CHGNet 0.3.0+D3(BJ) (machine-learned potential) predicts that LaYO3 (lanthanum yttriate) (P3m1, #156) has a volume per atom of 15 Å3/atom.
PBE+D3(BJ) predicts that Re1 S2 Se2 W1 (R3m, #160) has a volume per atom of 18 Å3/atom.
GGA-PBE gives In1 La2 Ni2 (Pbam, #55) a volume per atom of 23 Å3/atom.
optB88-vdW gives Ge3Si3N8 (P-6) (+1.5% biaxial strain in the (0001) plane) a volume per atom of 12 Å3/atom.
PET-OMAD-S+D3(BJ) (machine-learned potential) predicts that S1 Se1 Zn2 (R3m, #160) (+2.25% uniaxial strain along [1-100]) has a volume per atom of 20 Å3/atom.
SevenNet-l3i5 (machine-learned potential) gives Nb1 Si6 Ta1 V1 (P2, #3) a volume per atom of 14 Å3/atom.
In the lab, unstrained MnTe (Fm-3m) shows a volume of 26.73 Å³/atom (diffraction). MACE-MPA-0 (machine-learned potential) predicts that MnTe (P63/mmc) (+1.5% biaxial strain in the (11-20) plane) has a volume per atom of 24 Å3/atom.
When unstrained CaTiSiO5 (C2/c) is measured, the volume is 11.45 Å³/atom (diffraction). DFT-LDA gives CaTiSiO5 (calcium titanosilicate) (C2/c, #15) (+1.5% biaxial strain in the (100) plane) a volume per atom of 11 Å3/atom.
As measured, unstrained TiRu (Pm-3m) has a volume of 14.42 Å³/atom (diffraction). PW91 gives B2 TiRu (Pm-3m) (-2.4% uniaxial strain along [110]) a volume per atom of 14 Å3/atom.
PET-MAD-S 1.6 (machine-learned potential) predicts that C2 Ge2 Si3 Sn1 (P3m1, #156) (-2% biaxial strain in the (0001) plane) has a volume per atom of 16 Å3/atom.
GGA-PBEsol gives Cd2 Zr1 (I4/mmm, #139) a volume per atom of 20 Å3/atom.
PET-OMat-S (machine-learned potential) gives Ni3 Pd1 Si4 (Pm, #6) (-2% uniaxial strain along [001]) a volume per atom of 13 Å3/atom.
GGA-PBE gives ScGaZnO4 (R3m) a volume per atom of 12 Å3/atom.
GGA-PBEsol gives In1 N3 Sc2 (C2/m, #12) (+0.75% uniaxial strain along [001]) a volume per atom of 12 Å3/atom.
Measurements on unstrained BaTiO3 (Pm-3m) find a volume of 13.61 Å³/atom (diffraction). GGA-PBE gives cubic BaTiO3 (Pm-3m) (-3% biaxial strain in the (001) plane) a volume per atom of 13 Å3/atom.
PET-OMat-S+D3(BJ) (machine-learned potential) predicts that Ge2 O8 Si1 Sn1 (Pm, #6) has a volume per atom of 10 Å3/atom.
Measurements on unstrained CoCr2O4 (Fd-3m) find a volume of 10.34 Å³/atom (diffraction). MACE-MPA-0 (machine-learned potential) predicts that spinel cobalt(II) chromite (Fd-3m, #227) (-0.8% biaxial strain in the (001) plane) has a volume per atom of 11 Å3/atom.
PET-OMat-S (machine-learned potential) predicts that S4 Ti1 Zr1 (I-4m2, #119) (+2% biaxial strain in the (110) plane) has a volume per atom of 23 Å3/atom.
GGA-PBE gives Hf1 O6 Pb2 Sn1 (P4/mmm, #123) a volume per atom of 14 Å3/atom.
PET-OMAD-S (machine-learned potential) predicts that Pd3 Pt5 Si8 (Pm, #6) (+2% uniaxial strain along [001]) has a volume per atom of 15 Å3/atom.
SevenNet-l3i5+D3(BJ) (machine-learned potential) predicts that Nb1 O10 Ta3 (Pm, #6) (at 15 GPa) has a volume per atom of 13 Å3/atom.
Measurements on unstrained InGaO3 (P63/mmc) find a volume of 11.42 Å³/atom (diffraction). PW91 gives InGaO3 (R3c) (+3% biaxial strain in the (11-20) plane) a volume per atom of 12 Å3/atom.
r2SCAN meta-GGA predicts that Ca1 Hf1 O6 Pb1 Ti1 (Pm, #6) (at 6 GPa) has a volume per atom of 12 Å3/atom.
GGA-PBEsol predicts that C4 Pb1 Si3 (P3m1, #156) (-0.75% uniaxial strain along [11-20]) has a volume per atom of 12 Å3/atom.
GGA-PBEsol predicts that Cr3 Mn1 Se4 (P2/m, #10) (+2.4% uniaxial strain along [100]) has a volume per atom of 17 Å3/atom.
GGA-PBE gives TmFe4Zn8 (Fmm2) a volume per atom of 15 Å3/atom.
PET-OMAD-S (machine-learned potential) predicts that AgCuAl2 (P2/m) has a volume per atom of 15 Å3/atom.
GGA-PBE predicts that Al1 Ga1 In4 P6 (Cm, #8) (+3% uniaxial strain along [100]) has a volume per atom of 25 Å3/atom.
In the lab, SiO2 (C2/c) shows a volume of 17.22 Å³/atom (diffraction). non-SCC DFTB (tight binding) gives SiO2 (C2/c) a volume per atom of 14 Å3/atom.
PET-MAD-S 1.6 (machine-learned potential) gives Pb2ZrTiO6 (lead zirconate titanate 50/50) (P4mm, #99) (+1.2% biaxial strain in the (110) plane) a volume per atom of 14 Å3/atom.
MACE-MPA-0 (machine-learned potential) gives Al1 Co1 Cu1 (Pmmm, #47) a volume per atom of 15 Å3/atom.
PET-MAD-S 1.6 (machine-learned potential) gives Ga4 In4 S1 Se6 Te1 (Amm2, #38) a volume per atom of 26 Å3/atom.